DFT results

At the DFT (LDA) level, the Zn2HfSnO6 (010) surface (P21/c) (10.7 Å slab) shows an IP of 6.37 eV. At the DFT-PBEsol level, an arsenic-for-selenium substitution in a sheet of WSeTe (1/12 substitution) shows a substitution energy of 1.72 eV. According to rVV10, Sn4SeS7 (P3m1) has a bulk modulus B of 36 GPa. According to DFT-PBEsol, the (110) surface of InGaP2 (Pmn21) (7.1 Å film) has a calculated minimum direct band gap of 1.059 eV. Measurements on bulk InGaP2 (alloy, F-43m) find a band gap of 1.9 eV (295 K). According to DFT-PBE, Zr3InN4 (Pm-3m) has an enthalpy of formation of -1.09 eV/atom. At the DFT-PBEsol level, WSiO4 (Cmmm) shows a V/N of 9.4 Å³ per atom. At the PBEsol+U level, the alpha-Sr2CrO4 (001) surface (I4/mmm) (18.8 Å slab) (remark: doubtful: it includes the strain energy of another functional's geometry) shows an E_surf of 0.73 J/m^2. According to DFT-PBE, a neutral Zr interstitial in Zr2InC MAX phase (P63/mmc) (32-atom cell) has a density of electronic states g(E) within roughly 0.4 eV on either side of the Fermi level of 0.418 states/eV per atom. According to PBE+D4, H4MgZnO4 (C2/m) has a calculated electronic band gap of 3.02 eV. According to DFT (LDA), a neutral As vacancy (site 2 of 3) in Al2AsP (P3m1) (48-atom cell) (remark: doubtful: the moment doesn't fit the electron count, so bands are partly filled on this k-mesh) has a total magnetization of the cell of 0.556 Bohr magnetons and a maximum local spin moment of 0.028 Bohr magnetons. According to PET-OMat-S (machine-learned potential), a neutral carbon vacancy (5-fold site) in rhombohedral Al4C3 (28-atom host supercell, C-rich regime) has a formation energy E_f of 2.02 eV. At the r2SCAN+D3(BJ) level, L-SbOF (Pnma) shows a calculated largest gap near EF of 3.526 eV and a calculated HOMO-LUMO gap of 3.526 eV. At the DFT-r2SCAN level, V substituting for Nb in NbSiAs (P4/nmm) (1 in 8) shows a density of electronic states g(E) within roughly 0.4 eV on either side of the Fermi level of 0.231 states/eV per atom. According to PBE+D3(BJ), a sheet of GaS (P63mc) (1-layer) has an EA of 3.73 eV. At the r2SCAN+D3(BJ) level, Sb substituting for Se (site 2 of 3) in W2SSe3 (P3m1) (1 in 12) (remark: doubtful) shows a total magnetization of the cell of 0.000 Bohr magnetons and a maximum local spin moment of 0.000 Bohr magnetons. At the DFT-PBEsol level, the alpha-Ta2C (10-10) surface (8.0 Å slab) shows a density of electronic states g(E) within roughly 0.2 eV on either side of the Fermi level of 0.821 states/eV per atom.